First-principles data

With DFT (r2SCAN), we obtain for LaAu2 (P-62m) (no spin) a bulk modulus of 88 GPa.

Calculations on YSiTe3 (R-3) with r2SCAN+rVV10 yield a density of 5.01 g/cm³ and a cohesive energy of 4.24 eV/atom.

With hybrid DFT (HSE06), we obtain for Ba3Sc4O9 (R-3m) a theoretical band gap of 4.95 eV.

Calculations on orthorhombic YNiO3 with DFT (r2SCAN) yield a largest atomic moment of 0.94 μB, a magnetisation of 0.22 T, a size of the spin polarisation at Fermi level of 100 % and a lead of parallel spins over the best other order of 43 meV per magnetic atom. Measurements on YNiO3 (monoclinic distorted perovskite, insulating state, P21/c) find an ordered moment of 1.4 μB (powder, for Ni).

With DFT (r2SCAN), we obtain for Pt2BeAl (P4/mmm) a volume of 12.8 Å³/atom.

With DFT (r2SCAN), we obtain for CaLuY3Si3O13 (P6_3) an energy of formation of -3.57 eV/atom.

With r2SCAN+rVV10, we obtain for CaLaPBr2 (P2_1/m) (without spin polarization) a volume of 30.5 Å³/atom.

Calculations on NiSiP2 (P-1) with DFT (r2SCAN) yield a theoretical band gap of 0.00 eV.

With r2SCAN+D4, we obtain for P2O2F4 (P2_1) a volume of 15.0 Å³/atom.

With r2SCAN+rVV10, we obtain for K2P3 (Fddd) a volume of 28.0 Å³/atom.

With DFT (PBE), we obtain for CsNbF6 (P6_3mc) a density of 1.85 g/cm³, an energy above competing phases of 34 meV/atom and a cohesive energy of 5.00 eV/atom.

Calculations on SrCa2Br6 (C2/m) with DFT (PBE) yield an energy of formation of -2.09 eV/atom.